DFT results

| Formula | Symmetry | Case | Method | Remark | Result | observed |
|---|---|---|---|---|---|---|
| BiIn3O6 | R3 | - | DFT-PBEsol | - | E_f -1.51 eV/atom | - |
| Mn3NiSb3As5 | Pm | - | DFT-PBE | not the ground state | net magnetization 0.19 μB per atom | - |
| InGaY2N4 | P-42m | biaxially strained by +1.5% in the (100) plane, cell otherwise fixed | DFT-PBE | - | energy difference ΔE with respect to the unstrained lattice 5.406 meV atom⁻¹; average in-plane normal stress (+ tensile, − compressive) 3.564 GPa | - |
| A15 Ta3Au | - | (001) plane strained biaxially by -0.75% | PET-OMat-S (machine-learned potential) | - | energy difference ΔE with respect to the unstrained lattice 2.198 meV atom⁻¹; average in-plane normal stress (+ tensile, − compressive) -2.701 GPa | - |
| h-BN | - | initial space group P63/mmc | vdW-DF-cx | doubtful: it includes the strain energy of another functional's geometry | total-energy difference E − E_Fmm2 -0.140 meV atom⁻¹ | - |
| PtPdGe2 | Pmc21 | - | DFT-PBEsol | - | unit cell dimension a 3.644 angstrom; unit-cell edge length b 6.138 angstrom; cell length c 5.728 angstrom; volumetric mass density 11.58 g/cm^3; mean distance to the closest neighbouring atom 2.485 angstrom; d_min(Pt–first shell) 2.476 angstrom | - |
| rutile SnO2 | P42/mnm | - | DFT (LDA) | - | computed band gap 0.85 eV | band gap 3.3 eV (powder, diffuse-reflectance absorption edge) |
| AuLuCl4 | C2/m | - | RPBE | - | electron effective mass m* 0.76 m0 | - |
| SrHfO3 | Imma | uniaxial [100] strain of -1% | PET-MAD-S 1.6 (machine-learned potential) | - | average volume per atom 13.6 Å^3/atom | - |
| InBN2 | Amm2 | - | rev-vdW-DF2 | - | wavenumber of the lowest-lying optical phonon at the Brillouin zone centre (negative if imaginary) -80.83 cm^-1 | - |
| Fe2Co3Pt3 | P-4m2 | uniaxial [001] strain of +2.4% | DFT-PBE | - | unit cell dimension a 3.711 angstrom; cell length c 7.667 angstrom; volumetric mass density 13.74 g/cm^3; mean distance to the closest neighbouring atom 2.616 angstrom; d_min(Co–first shell) 2.611 angstrom; first-shell Co bond distance (max.) 2.720 angstrom | - |
| LiPdIn2 | Fm-3m | - | DFT (r2SCAN) | - | average DOS within approximately ±0.2 eV of the Fermi level 0.250 states/eV per atom; mean Fermi speed 11.12 10⁵ m/s | - |